Calculated properties

According to HSE06, orthorhombic Co2OS (space group Pmmn, orthorhombic) (constrained to the Mg2OS lattice) has a largest spin moment on one atom of 2.574 μB. At the WC level, Ga3PBi2 (space group P4/mmm) shows a computed band gap of 0.00 eV. At the r²SCAN level, tetragonal Hf4O5 (space group I4/m, tetragonal) shows a density of states within about 0.2 eV of the Fermi level of 0.296 states/eV per atom. According to HSE06, tetragonal Ca2TiO4 (space group I4/mmm, tetragonal) has a computed band gap of 3.43 eV. At the r²SCAN level, rhombohedral Bi2Se3 (space group R-3, rhombohedral) shows a formation energy of -0.38 eV per atom. As measured, Bi2Se3 (R-3m) has a formation enthalpy of -140.2 kJ/mol. According to LAK, hexagonal TiS (space group P-6m2, hexagonal) (P = 8 GPa) has a density of states within about 0.2 eV of the Fermi level of 0.141 states/eV per atom. At the r²SCAN level, tetragonal MoOBr4 (space group I4, tetragonal) (remark: doubtful: it includes the strain energy of another functional's geometry) shows a formation energy of -1.06 eV per atom. At the PBEsol level, trigonal ZnPbSeTe (space group P3m1, trigonal) (constrained to the ZnHgSeTe lattice) (remark: doubtful: the gap is so narrow that the bands may be crossed or inverted) shows a computed smallest direct gap of 0.425 eV. According to r2SCAN+rVV10, MnGeO2 (space group Cmc21) has a volume of 13.3 Å³ per atom. According to r2SCAN+D3(BJ), triclinic C2H6N10S2 (space group P-1, triclinic) has a volume of 10.4 Å³ per atom. According to r²SCAN, hexagonal NiWAs2 (space group P63/mmc, hexagonal) (constrained to the NiWP2 lattice) has a bulk modulus of 305 GPa. According to PBEsol, AlB2-type YSi2 (under +3.38% shear between [1-100] and [11-20]) has a density of states within about 0.2 eV of the Fermi level of 0.576 states/eV per atom and a mean Fermi velocity of 6.762 10⁵ m/s. According to LDA, AlGa2N3 (space group Cmc21) (remark: doubtful: it includes the strain energy of another functional's geometry) has a formation energy of -1.04 eV per atom. According to N12, tetragonal Ti4CN (space group I-4m2, tetragonal) has a density of states within about 0.2 eV of the Fermi level of 0.554 states/eV per atom. According to r²SCAN, orthorhombic antiperovskite Ca3SiO (space group Pnma, orthorhombic) ((010) biaxial strain, ε = +0.5%) has a computed smallest direct gap of 0.333 eV. In experiments on unstrained Ca3SiO (Pnma), the band gap is 0.87 eV (powder, diffuse reflectance). According to PET-MAD-S 1.6 (machine-learned potential), trigonal AgScSe2 (space group P3m1, trigonal) has a bulk modulus of 62 GPa. According to HSE06, cubic K2LiGaF6 (space group Fm-3m, cubic) has a computed smallest direct gap of 8.823 eV. According to r2SCAN+D3(BJ), monoclinic PdAu2F5 (space group C2/m, monoclinic) (+1% [100] uniaxial strain) has a lattice constant a of 6.656 Å, a lattice constant c of 4.192 Å, a density of 8.097 g/cm³, a mean distance to the nearest neighbour of 2.043 Å and a mean transverse strain of -0.386 %. According to HSE06+BSE, tetragonal Sr2AlNbO6 (space group P4/mmm, tetragonal) (ordering with P4/mmm symmetry, 67% of pairs unlike) has a binding energy of the lowest direct exciton of 0.515 eV and a refractive index at 589 nm with excitons of 2.156. According to MACE-MPA-0 (machine-learned potential), tetragonal Fe2AgGa3 (space group P4/mmm, tetragonal) (remark: doubtful: it relaxed to a cell whose proportions differ from the given one's by over 8%) has a bulk modulus of 104 GPa. At the GW (G0W0 from HSE06) level, tetragonal Ag3PS4 (space group I-42m, tetragonal) ((001) biaxial strain, ε = -1%) shows a computed band gap of 2.42 eV. As measured, unstrained Ag3PS4 (Pmn21) has an optical gap of 2.43 eV (at room temperature, by diffuse reflectance). At the r2SCAN+D3(BJ) level, triclinic C16H10CdN4O2 (space group P-1, triclinic) shows a computed band gap of 2.62 eV. According to HSE06, orthorhombic Na8AgAuBr6 (space group Immm, orthorhombic) has a volume of 27.7 Å³ per atom. According to LDA, MgPtSi (space group Pnma) (remark: doubtful: it includes the strain energy of another functional's geometry) has a formation energy of -0.75 eV per atom. According to MACE-MPA-0 (machine-learned potential), rhombohedral InAl4As4Sb (space group R3m, rhombohedral) ((0001) biaxial strain, ε = +0.5%) has an energy relative to the unstrained cell of 0.498 meV/atom and a mean in-plane stress, positive in tension of 0.618 GPa. At the r²SCAN level, Ag2HgGeSe3Te (space group Cm) shows a formation energy of -0.21 eV per atom. According to DD-r2SCANH, trigonal PbP2O6F2 (space group P-3, trigonal) has a computed smallest direct gap of 6.599 eV. According to HSE06, trigonal NaInHfF6 (space group P312, trigonal) ((10-10) biaxial strain, ε = +3%) (remark: doubtful) has a mean electron effective mass of 1.00 electron masses. At the r²SCAN level, orthorhombic Sc4CSeS2 (space group Cmme, orthorhombic) shows a formation energy of -1.73 eV per atom. At the PBEsol+DMFT level, orthorhombic MnSe (space group Cmcm, orthorhombic) (constrained to the TiSe lattice) shows a largest lasting moment of a d shell in the paramagnet of 4.190 μB and a largest instantaneous moment of a d shell of 4.261 μB. According to r²SCAN, orthorhombic TaV2Ni6Hg3 (space group Cmmm, orthorhombic) (constrained to the TaV2Ni6Zn3 lattice) has an elastic Debye temperature of 369.4 K. At the vdW-DF2 level, trigonal Cs2LiVI6 (space group P-3m1, trigonal) (+3% [0001] uniaxial strain) shows a net magnetic moment of 0.20 μB per atom.